1. KSn2AsBr2 in P-6m2, (11-20) surface, 4.2 Å film: HSE ionization energy 4.8 eV
2. orthorhombic AgLi4Cl3Br2 in Immm: GGA-PBEsol mean electronic relative permittivity 3.673, long-wavelength refractive index (mean over directions) 1.917
3. NbWTe4 in P-6m2, Ta substituting for Nb, 11.1% Ta: rev-vdW-DF2 (remark: doubtful: the cells may differ in a second way, such as a distortion that only some of them made, so their differences needn't come from the stated change) density of states within about 0.4 eV of the Fermi level 0.437 states/eV per atom
4. stishovite (SiO2), (100) slab, 8.4 Å film: RPBE surface energy 0.9 J/m2; vs expt.: SiO2 (amorphous): mean surface energy = 0.26 J/m² (296 K, total surface energy, anhydrous, heat of solution)
5. orthorhombic CdAs in Pbca: LDA volume 23 Å³/atom
6. Zr3Si3N8 in R3: PBEsol0 calculated widest gap near the Fermi level 4.343 eV, calculated gap between filled and empty levels 4.343 eV
7. tetragonal ordered Cd0.2Hg0.8Te in I-4m2: GGA-PBE (remark: doubtful) shear modulus (Hill average) 12.18 GPa, Young's modulus (Hill average) 32.67 GPa, elastic constant C11 55.12 GPa, elastic constant C12 18.75 GPa, elastic constant C13 29.48 GPa, elastic constant C33 42.87 GPa; vs expt.: Cd0.2Hg0.8Te (alloy, F-43m): Young's modulus = 48.1 GPa (single crystal, (111) face, Bridgman-grown)
8. hexagonal MoSiC2(11-20) in P63mc, 6.2 Å film: GGA-PBE density of states within about 0.2 eV of the Fermi level 0.426 states/eV per atom
9. tetragonal ordered In0.75Ga0.25Bi(001) in I-42m, 4.9 Å film: optB88-vdW (remark: doubtful) density of states within about 0.2 eV of the Fermi level 0.348 states/eV per atom
10. Co2MoB4, (001) film, about 12 Å thick, with Fe for the outermost Co: GGA-PBEsol net magnetic moment 0.2 μB/atom
11. orthorhombic PtTiSi2 in Pmn21: MACE-MPA-0 (machine-learned potential) shear modulus (Hill average) 24.48 GPa, Young's modulus (Hill average) 69.57 GPa
12. PdAu4 in C2/m: LDA calculated band gap 0.0 eV
13. rhombohedral ScSbSe2Te in R3m, sheet, 1 layer: r²SCAN (remark: doubtful) ionization energy 6.3 eV
14. dhcp Au(0001), 16.8 Å film: GGA-PBE surface energy 0.9 J/m2; vs expt.: Au (Fm-3m): mean surface energy = 1.4 J/m² (solid-vapor)
15. w-BN(11-20) in P63mc, 10.2 Å film: HSE06@PBE calculated smallest direct gap 5.812 eV; vs expt.: BN (hexagonal (layered), P63/mmc): smallest direct gap = 6.42 eV (film, 300 K, photocurrent excitation spectroscopy)
16. trigonal GaInNAs(11-20) in P3m1, 3.8 Å film: GGA-PBE mean distance to the nearest neighbour 2.051 Å, distance between the film's outermost nuclei 2.982 Å, shortest distance between two atoms 1.848 Å